Q: What does r2SCAN+D3(BJ) give for InGaSb2 in P3m1 (remark: without LO-TO splitting)?
A: The highest phonon wavenumber at q = 0 (without LO–TO splitting) is 212 1/cm.

Task: estimate the LDA result for Mo₂S₃Se in P3m1, #156 (+3.6% [112̄0]/[0001] shear strain) (remark: without LO-TO splitting).
Answer: highest phonon wavenumber at q = 0 (without LO–TO splitting) 468 1/cm

Task: estimate the PET-OMAD-S+D3(BJ) (machine-learned potential) result for W2MoSi6 in C222 (+1% biaxial strain in the (001) plane, other dimensions held) (remark: without LO-TO splitting).
Answer: highest phonon wavenumber at q = 0 (without LO–TO splitting) 423 1/cm

Q: What does PET-OMat-S (machine-learned potential) give for Pd₄GeSi₃ in R3, #146 (remark: without LO-TO splitting)?
A: The highest phonon wavenumber at q = 0 (without LO–TO splitting) is 256 1/cm.

Task: estimate the LDA result for CuPt-ordered In2AsSb in R3m (remark: without LO-TO splitting).
Answer: highest phonon wavenumber at q = 0 (without LO–TO splitting) 211 1/cm

Q: What does PBE+D3(BJ) give for WSSe in P3̄m1, #164 (+4.5% [11̄00]/[112̄0] shear strain) (remark: without LO-TO splitting)?
A: The highest phonon wavenumber at q = 0 (without LO–TO splitting) is 421 1/cm.
Measurements on WSSe (Janus 2H-type monolayer, P3m1) find a highest zone-centre phonon of 423 cm⁻¹ (monolayer, 10 K, Raman).

Task: estimate the PET-OMat-S (machine-learned potential) result for PdCu₂Sn in P6̄m2, #187 (remark: without LO-TO splitting).
Answer: highest phonon wavenumber at q = 0 (without LO–TO splitting) 261 1/cm

Q: What does PBE give for Li₂HfWO₆ in R3, #146 (remark: without LO-TO splitting)?
A: The highest phonon wavenumber at q = 0 (without LO–TO splitting) is 873 1/cm.

Task: estimate the PBE result for TiCu₂Al in P4mm, #99 (remark: without LO-TO splitting).
Answer: highest phonon wavenumber at q = 0 (without LO–TO splitting) 299 1/cm

Task: estimate the PBE result for CdMgSSe in P3m1 (remark: without LO-TO splitting).
Answer: highest phonon wavenumber at q = 0 (without LO–TO splitting) 295 1/cm

Q: What does PET-MAD-S 1.6 (machine-learned potential) give for CdPbSTe in P3m1, #156 (remark: without LO-TO splitting)?
A: The highest phonon wavenumber at q = 0 (without LO–TO splitting) is 234 1/cm.

Task: estimate the PBEsol result for CsCl-type ScRu (at a pressure of 12 GPa) (remark: without LO-TO splitting).
Answer: highest phonon wavenumber at q = 0 (without LO–TO splitting) 247 1/cm

Task: estimate the PBEsol result for zinc-blende cadmium sulfide (at a pressure of 2 GPa) (remark: without LO-TO splitting).
Answer: highest phonon wavenumber at q = 0 (without LO–TO splitting) 248 1/cm
As measured, CdS (F-43m) has a highest zone-centre phonon of 246 cm⁻¹ (film, 4.1 nm, 100 K, in situ resonant Raman).

Q: What does MACE-MPA-0 (machine-learned potential) give for TaWNi3Cu in R3m (remark: without LO-TO splitting)?
A: The highest phonon wavenumber at q = 0 (without LO–TO splitting) is 387 1/cm.

Task: estimate the PBEsol result for Li₃P (lithium phosphide) in P6/mmm, #191 (remark: without LO-TO splitting).
Answer: highest phonon wavenumber at q = 0 (without LO–TO splitting) 550 1/cm

Task: estimate the PET-OMAD-S (machine-learned potential) result for Pb₂CGe in R3m, #160 (remark: without LO-TO splitting).
Answer: highest phonon wavenumber at q = 0 (without LO–TO splitting) 442 1/cm